Calculated properties

HfPtS₂Te₂, isolated sheet / optB86b-vdW (remark: doubtful) / electron work function 4.6 eV
Ga₇AlAs₈ [Cm], -2% (100) biaxial strain / GGA-PBE / longest Ga bond length in the first coordination shell 2.494 angstrom / perpendicular strain ε⊥ along the (100) normal 0.950 %
Ga₂NP [R3m] / GGA-PBE / cell volume per atom 16 Å³/atom
α-cristobalite-like carbon dioxide [P4₁2₁2] / GLLB-SC / hole effective mass (harmonic mean over directions) 1.655 m_e
defect stannite zinc indium selenide / PBE+D4 / cell volume per atom 27 Å³/atom; vs observed: ZnIn2Se4 (I-4): volume = 26.60 Å³/atom (diffraction)
AgInCl₂ [R3̄m] / GGA-PBEsol / lowest ω_opt(Γ) (< 0 if imaginary) 45.54 cm⁻¹
berlinite aluminum phosphate [P3₂21], at p = 15 GPa / GGA-PBE / cell volume per atom 10 Å³/atom; vs observed: AlPO4 (P3221) at ambient pressure: volume = 12.88 Å³/atom (298 K, diffraction)
fluorite-type SnO2 [Fm-3m], on the lattice of ZrO2 / DFT-LDA / hole effective mass (harmonic mean over directions) 1.051 m_e
HfTi₄C₂N₃ [R3m], (0001) biaxial strain, ε∥ = +1%, ε⊥ = 0 / r²SCAN / average DOS within approximately ±0.2 eV of the Fermi level 0.284 states/eV per atom / E_strain 4.055 meV/atom / direction-averaged in-plane stress σip (positive for tension) 6.539 GPa
BaCaNb₂O₆ [P4/mmm], uniaxial strain ε = +0.75% along [100] / GGA-PBEsol / cell volume per atom 13 Å³/atom
titanium arsenide [Fm3̄m], (001) biaxial strain, ε∥ = -4.5%, ε⊥ = 0 / GGA-PBE / mean nearest-neighbour (NN) spacing 2.478 angstrom / minimum first-shell distance around As 2.478 angstrom / longest As bond length in the first coordination shell 2.595 angstrom
VTiCN [Cm] / GGA-PBEsol / average DOS within approximately ±0.4 eV of the Fermi level 0.422 states/eV per atom
Tm5V21B4 [P6/mmm] / GGA-PBE / cell volume per atom 15 Å³/atom
Bi₃SbSeTe₅ [Pm], uniaxial strain ε = -2.4% along [100] / PBE+D3(BJ) / unit-cell parameter a 7.294 angstrom / b-axis lattice constant 4.341 angstrom / length of lattice vector c 10.35 angstrom / mass density 7.612 g cm⁻³ / mean nearest-neighbour (NN) spacing 3.002 angstrom / minimum first-shell distance around Te 2.970 angstrom
Pt2NiAg2Cu7 [Pmmm], at 4 GPa / GGA-PBEsol / cell volume per atom 13 Å³/atom
ruthenium(III) oxide [C2/c] / GGA-PBE / unit-cell parameter a 8.343 angstrom / b-axis lattice constant 5.298 angstrom / length of lattice vector c 5.443 angstrom / mass density 7.824 g cm⁻³ / mean nearest-neighbour (NN) spacing 2.028 angstrom / conventional unit cell angle β 118.0 deg
Ti₂MnFe [P4/mmm] / PBE+D2 / net magnetization 0.1 μB/atom
indium phosphide, uniaxial strain ε = -1% along [111] / PBE+D3(BJ) / electron effective mass m* 0.05 m_e; vs observed: unstrained InP (cubic, F-43m): electron mass = 0.08 m_e
W₂S₃Se [Cm], -1% (100) biaxial strain / DFT-LDA (remark: doubtful: it includes the strain energy of another functional's geometry) / E_strain -1.472 meV/atom
WMoB₄ [P3̄m1], +1.2% (0001) biaxial strain / GGA-PBEsol / average DOS within approximately ±0.4 eV of the Fermi level 0.283 states/eV per atom / E_strain 5.291 meV/atom / direction-averaged in-plane stress σip (positive for tension) 7.714 GPa
NaLiMg₂F₆ [Amm2], +1% (100) biaxial strain / HSE06@PBE / calculated electronic band gap 9.3 eV
SrNbO₃ [Imma] / CHGNet 0.3.0 (machine-learned potential) / cell volume per atom 14 Å³/atom; vs observed: SrNbO3 (Pnma): volume = 13.07 Å³/atom (diffraction)
MgB2ZrO6 [R-3], -1.5% biaxial strain in the (0001) plane / HSE06@PBE / calculated electronic band gap 6.5 eV
Ge₂SeTe [R3̄m] / DFT-LDA / calculated electronic band gap 0.3 eV
GdAuIn [P6̄2m] / GGA-PBEsol (remark: doubtful) / average DOS within approximately ±0.2 eV of the Fermi level 0.504 states/eV per atom / degree of spin polarisation around EF -24.51 %
ScAlN₂ [P3m1], uniaxial strain ε = -2.4% along [112̄0] / GW (G₀W₀@PBEsol) / calculated direct gap Eg,dir 4.526 eV
PdSn₄ [Ccce] / GGA-PBE (remark: doubtful) / average DOS within approximately ±0.2 eV of the Fermi level 0.418 states/eV per atom
TiO2 [P3221] / DFT-LDA (remark: doubtful: it includes the strain energy of another functional's geometry) / formation energy from the elements -3.2 eV atom⁻¹; vs observed: TiO2 (rutile, P42/mnm): formation enthalpy = -218 kcal/mol (298 K)
Mg₃ZnSe₄ [P3m1] / MACE-MPA-0+D3(BJ) (machine-learned potential) / incompressibility 53 GPa
MgCdPb₂O₄ [Pm] / MACE-MPA-0 (machine-learned potential) / lowest ω_opt(Γ) (< 0 if imaginary) 44.70 cm⁻¹
RuCo₂NiSi₄ [R3̄m] / GGA-PBE / cell volume per atom 11 Å³/atom
MnCoAs [P4/nmm] / DFT-LDA / max. atomic spin moment ms 2.585 μB